DFT results

| crystal | space group | lab value | functional | volume [Å³ per atom] |
|---|---|---|---|---|
| rhombohedral potassium metaniobate (KNbO₃) | No. 148 | KNbO3 (P4mm): volume = 12.98 Å³/atom (diffraction) | PET-OMat-S (machine-learned potential) | 16.0 |